formula; space group; method; result; experiment
alpha-Ga4GeO8; C2/m; PBE+D3(BJ); "density 5.510 g/cm³; mean distance to the nearest neighbour 1.867 Å; lattice constant a 12.28 Å; lattice constant b 3.036 Å; lattice constant c 9.490 Å; β of the conventional cell 125.2 °"; a = 12.169, b = 3.005, c = 9.414 Å (diffraction, on the paper's own axes)
LiBiTi2O6; P4/mmm; PBE; "density 5.760 g/cm³; mean distance to the nearest neighbour 2.088 Å; lattice constant a 3.874 Å; lattice constant c 7.831 Å; mean distance from the Ti site to its 6 nearest neighbours 1.950 Å"; -
Li2AlGa2As; P3m1; PBEsol; "density 4.005 g/cm³; mean distance to the nearest neighbour 2.631 Å; lattice constant a 4.256 Å; lattice constant c 6.748 Å; mean distance from the Al site to its 10 nearest neighbours 2.745 Å"; -
Pb2NbSnO6; Pmm2; PBEsol; "density 8.671 g/cm³; mean distance to the nearest neighbour 2.106 Å; lattice constant a 4.092 Å; lattice constant b 8.178 Å; lattice constant c 4.132 Å; mean distance from the Nb site to its 5 nearest neighbours 2.000 Å"; -